Ba2HfZrO6 (Fm-3m) / HSE / calculated smallest direct band-gap energy Eg,dir 4.93 eV / calculated electronic band gap Eg with SOC included 4.88 eV / crystal density 7.26 g/cm3 / energy relative to competing phases 0 meV/atom
tetragonal KCa5Sb3 (P4/nmm) / HSE / calculated smallest direct band-gap energy Eg,dir 0.65 eV
SnTa2O6 (P31m) / HSE / calculated smallest direct band-gap energy Eg,dir 3.47 eV
Al2Si2O7 (P21/c) / HSE / calculated smallest direct band-gap energy Eg,dir 7.12 eV
K2CuPO4 (C2/m) / HSE / calculated smallest direct band-gap energy Eg,dir 4.19 eV / crystal density 2.97 g/cm3 / energy relative to competing phases 3 meV/atom
Sn3Sb2O8F2 (P21/c) / HSE06+D3 / calculated smallest direct band-gap energy Eg,dir 2.62 eV / crystal density 6.47 g/cm3
monoclinic Na3SrBiO5 (C2/m) / HSE / calculated smallest direct band-gap energy Eg,dir 3.10 eV / calculated electronic band gap Eg with SOC included 3.01 eV
Li3Y3Te2O12 (Ia-3d) / HSE / calculated smallest direct band-gap energy Eg,dir 5.44 eV
monoclinic HgScO2 (C2/m) / HSE / calculated smallest direct band-gap energy Eg,dir 2.67 eV / calculated electronic band gap Eg with SOC included 1.79 eV / crystal density 7.08 g/cm3 / energy relative to competing phases 11 meV/atom
orthorhombic La4Cu2O4(SO4)Se2 (Ccce) / HSEsol / calculated smallest direct band-gap energy Eg,dir 2.97 eV / calculated electronic band gap Eg with SOC included 2.88 eV / crystal density 6.30 g/cm3 / energy relative to competing phases 26 meV/atom
BaNb2O6 (C2221) / HSE / calculated smallest direct band-gap energy Eg,dir 4.50 eV / calculated electronic band gap Eg with SOC included 4.44 eV; vs measured: band gap = 3.77 eV (powder, diffuse reflectance), band gap = 3.84 eV (powder, diffuse reflectance)
tetragonal PbCeTh2O8 (P4/mmm) / HSE / calculated smallest direct band-gap energy Eg,dir 0.78 eV
rhombohedral CuIn15O24 (R-3) / HSE / calculated smallest direct band-gap energy Eg,dir 2.60 eV
monoclinic ZnInAlTiN4 (Pc) / HSE / calculated smallest direct band-gap energy Eg,dir 3.94 eV / calculated electronic band gap Eg with SOC included 3.70 eV
monoclinic LiCd2AlS4 (P2_1) / HSE / calculated smallest direct band-gap energy Eg,dir 2.97 eV
mullite-type Bi2Fe4O9 / HSE / calculated smallest direct band-gap energy Eg,dir 3.60 eV; vs measured: Bi2Fe4O9 (Pbam): smallest direct gap = 2.8 eV (film, optical)
orthorhombic SrZnSe2 (Pnma) / HSE / calculated smallest direct band-gap energy Eg,dir 2.57 eV / calculated electronic band gap Eg with SOC included 2.49 eV
hexagonal Ba3Ca4H12Br2 (P-6) / HSE / calculated smallest direct band-gap energy Eg,dir 4.24 eV / calculated electronic band gap Eg with SOC included 4.09 eV
orthorhombic Ca2TeO5 (Pnma) / HSE / calculated smallest direct band-gap energy Eg,dir 3.85 eV / calculated electronic band gap Eg with SOC included 3.85 eV
As2Se5 (Fdd2) / HSE / calculated smallest direct band-gap energy Eg,dir 2.46 eV / calculated electronic band gap Eg with SOC included 2.34 eV
Ba4WO7 (P21/c) / HSE / calculated smallest direct band-gap energy Eg,dir 3.94 eV / crystal density 6.73 g/cm3 / energy relative to competing phases 9 meV/atom
ThTi2O6 (C2/c), no spin / HSE / calculated smallest direct band-gap energy Eg,dir 5.12 eV / crystal density 6.48 g/cm3; vs measured: ThTi2O6 (α, C2/c): density = 6.462 g/cm³ (single crystal, from lattice constants, X-ray)
tetragonal NaSr4GeSe4 (P-4) / HSE / calculated smallest direct band-gap energy Eg,dir 1.61 eV / calculated electronic band gap Eg with SOC included 1.20 eV
trigonal LiAlN (P-3m1) / HSE / calculated smallest direct band-gap energy Eg,dir 1.79 eV